DFT results

## Co4Pt5Zn (P4/mmm)
PET-OMat-S (machine-learned potential) results
mean atomic volume: 13.7 Å³ per atom

## NbMo2Ge2Si4 (Fmm2)
PET-OMAD-S (machine-learned potential) results
lowest zone-center optical phonon frequency (negative if imaginary): 137.7 cm⁻¹

## TaRuCoGa (F-43m), (111) plane strained biaxially by +2%
PBEsol+SOC results
electronic density of states near the Fermi level (within about 0.2 eV): 0.537 states/eV per atom
largest local magnetic moment (spin contribution): 0.804 Bohr magnetons
magnitude of the largest atomic orbital magnetic moment: 0.039 Bohr magnetons

## FrRb2Ag3Sb2 (R-3m)
r2SCAN results
Debye temperature from elastic constants: 132.4 K

## Ta2Sn3S3Se7 (P3m1)
HSE06 results
electronic density of states near the Fermi level (within about 0.4 eV): 0.215 states/eV per atom

## Ruddlesden-Popper K3Zn2F7
evGW@r2SCAN results
calculated Eg (direct): 11.31 eV
median photon energy of the optical transitions: 21.95 eV

## Zr4NbN4 (I4/m)
PET-OMAD-S (machine-learned potential) results
formation energy from the elements: -1.73 eV/atom

## CeZnIn (P6_3/mmc)
HSE06 results
remark: doubtful: it includes the strain energy of another functional's geometry
formation energy from the elements: -0.47 eV/atom

## Ba2MgSe2F2 (P-4m2)
SevenNet-0+D3(BJ) (machine-learned potential) results
formation energy from the elements: -2.64 eV/atom

## MoSe2 (C2/m), on the lattice of MoTe2
SCAN results
calculated band gap Eg: 0.00 eV
measured: unstrained MoSe2 (layer-type, P63/mmc): band gap = 1.1 eV

## MnNi12Ag3 (P4/mmm)
PBEsol results
mean atomic volume: 11.6 Å³ per atom

## VNiGa (P6_3/mmc)
PBEsol results
calculated band gap Eg: 0.00 eV

## MgY2Ni4Sn3 (P-4m2)
r2SCAN results
calculated band gap Eg: 0.00 eV

## Hf3ZrBi2As2 (P3m1)
HSE06 results
mean atomic volume: 22.4 Å³ per atom

## TiCo4Al3 (P4/mmm), +2.4% biaxial strain in (110), no Poisson relaxation
PBEsol results
strain energy: 17.15 meV atom⁻¹
avg. in-plane stress (+ = tension): 9.642 GPa

## Y3Cu4As4 (Immm)
PBEsol results
remark: without LO-TO splitting
maximum zone-center phonon frequency (no LO-TO splitting): 295 cm⁻¹

## rock-salt gallium telluride, uniaxial strain ∥ [110]: +1%, transverse dimensions constant
r2SCAN results
mean nearest-neighbour (NN) spacing: 2.930 Å
shortest Ga nearest-neighbour distance: 2.930 Å
distance from gallium to the furthest atom in its first coordination sphere: 2.945 Å

## Sc2Ge2O7 (Fd-3m)
HSE06 results
calculated Eg (direct): 5.714 eV

## hexagonal tungsten carbide (P-6m2)
RPA@r2SCAN results
formation energy from the elements: -0.23 eV/atom
measured: formation enthalpy = -38.1 kJ/mol (hexagonal, 298 K, error above 10%)

## La2Rh3Ag (R-3m)
PET-MAD-S 1.6 (machine-learned potential) results
incompressibility: 115 GPa

## Ga5N4P (I-4m2)
r2SCAN results
ρ_calc: 5.597 g/cm3
mean nearest-neighbour (NN) spacing: 2.010 Å
unit-cell parameter a: 3.335 Å
c: 23.25 Å
avg. 1NN shell distance (Ga site): 1.984 Å

## GaAlSTeSe (P1)
PBEsol+SOC results
hole effective mass (harmonic mean over directions): 0.520 m_e

## TaAgCu (P4/nmm)
optB88-vdW results
electronic density of states near the Fermi level (within about 0.2 eV): 0.404 states/eV per atom

## FeNiAs (P-62m), spin-parallel state
TM results
magnetization M: 0.63 Bohr magnetons per atom

## CuAl2O4 (P-42m)
MS-PBEl results
electronic density of states near the Fermi level (within about 0.2 eV): 0.492 states/eV per atom
degree of spin polarisation around EF: -100 %
largest local magnetic moment (spin contribution): 0.637 Bohr magnetons

## LiIrNiGa (F-43m)
HSE06 results
electronic density of states near the Fermi level (within about 0.2 eV): 0.241 states/eV per atom
average Fermi velocity: 9.484 10⁵ m/s

## SnMg2F6 (P-62m), +1% uniaxial strain along [0001]
WC results
calculated Eg (direct): 4.204 eV

## Cu4Al2InBS8 (C2)
r2SCAN results
calculated Eg (direct): 1.791 eV

## Al6NP4As (P3m1), at 8 gigapascals
HSE06 results
calculated Eg (direct): 1.083 eV
median photon energy of the optical transitions: 6.221 eV

## C28H18N2O2 (P21/c), at 3 GPa
HSE06+D3(BJ) results
calculated Eg (direct): 0.772 eV
measured: C28H18N2O2 (P21/c): optical gap = 1.7 eV (film, UV-vis absorption edge)

## VSnIrS6 (Cm)
r2SCAN+D3(BJ) results
mean atomic volume: 19.5 Å³ per atom

## NaBaCdSb (P-43m)
PBEsol results
mean atomic volume: 31.6 Å³ per atom